Computed values

Q: What does r²SCAN give for rock-salt ClLi (biaxially strained by -1% in the (001) plane) (remark: doubtful; without LO-TO splitting)?
A: The highest zone-center phonon is 293 cm-1.
In experiments on ClLi (Fm-3m), the highest zone-centre phonon is 201 cm⁻¹ (film, far-infrared transmission).

Task: estimate the PBE result for tetragonal Hg2STe (P-4m2) (remark: without LO-TO splitting).
Answer: highest zone-center phonon 194 cm-1

Task: estimate the MACE-MPA-0+D3(BJ) (machine-learned potential) result for rhombohedral In2N5Sc3 (R-3m) (biaxially strained by +1.5% in the (0001) plane) (remark: without LO-TO splitting).
Answer: highest zone-center phonon 552 cm-1

Q: What does PBE give for Be2InN2Cl (P-6m2) (on the lattice of Be2YN2Cl) (remark: without LO-TO splitting)?
A: The highest zone-center phonon is 727 cm-1.

Task: estimate the SevenNet-l3i5+D3(BJ) (machine-learned potential) result for ScBiO4 (I-4) (remark: without LO-TO splitting).
Answer: highest zone-center phonon 765 cm-1

Q: What does PBEsol give for cinnabar-type HgTe (biaxially strained by -2% in the (0001) plane) (remark: without LO-TO splitting)?
A: The highest zone-center phonon is 163 cm-1.
As measured, HgTe (zinc blende, F-43m) has a highest zone-centre phonon of 116 cm⁻¹ (film, 1.5 K, resonant Raman scattering).

Q: What does GFN1-xTB (tight binding) give for rhombohedral B2Ga5N7 (R3m) (remark: without LO-TO splitting)?
A: The highest zone-center phonon is 1017 cm-1.

Task: estimate the PBEsol result for w-BN (uniaxial ε_[0001] = +2%, ε_⊥ = 0) (remark: without LO-TO splitting).
Answer: highest zone-center phonon 1101 cm-1
Experimentally, unstrained BN (hexagonal, AA' stacking, P63/mmc) has a highest zone-centre phonon of 1367 cm⁻¹ (infrared spectroscopy).

Task: estimate the PBE result for SiGe (Pmm2) (+2.4% biaxial strain in the (001) plane) (remark: without LO-TO splitting).
Answer: highest zone-center phonon 440 cm-1
Experiment gives Si0.5Ge0.5 (diamond-type random alloy, Fd-3m) a highest zone-centre phonon of 490 cm⁻¹ (film, 300 K, Raman scattering).

Task: estimate the PBEsol result for TaAl (P4/mmm) (remark: without LO-TO splitting).
Answer: highest zone-center phonon 304 cm-1

Q: What does PBEsol give for cubic perovskite KNbO3 (biaxially strained by +1% in the (001) plane) (remark: without LO-TO splitting)?
A: The highest zone-center phonon is 487 cm-1.
In the lab, unstrained KNbO3 (cubic, Pm-3m) shows a highest zone-centre phonon of 826 cm⁻¹ (710 K, LO3 mode, IR reflectance).

Q: What does PET-OMat-S (machine-learned potential) give for trigonal Ag2AlCo (P3m1) (remark: without LO-TO splitting)?
A: The highest zone-center phonon is 314 cm-1.

Q: What does PET-MAD-S 1.6 (machine-learned potential) give for FeSi-type RuSi (P213) (remark: without LO-TO splitting)?
A: The highest zone-center phonon is 405 cm-1.

Task: estimate the PBE result for monoclinic Se5Te (C2) (remark: without LO-TO splitting).
Answer: highest zone-center phonon 223 cm-1

Task: estimate the GFN1-xTB (tight binding) result for orthorhombic Ge5SiSn4 (Imm2) (remark: without LO-TO splitting).
Answer: highest zone-center phonon 334 cm-1

Q: What does rigid-ion Morse (force field) give for trigonal MgO2Zn (P3m1) (uniaxial ε_[0001] = -3%, ε_⊥ = 0) (remark: without LO-TO splitting)?
A: The highest zone-center phonon is 654 cm-1.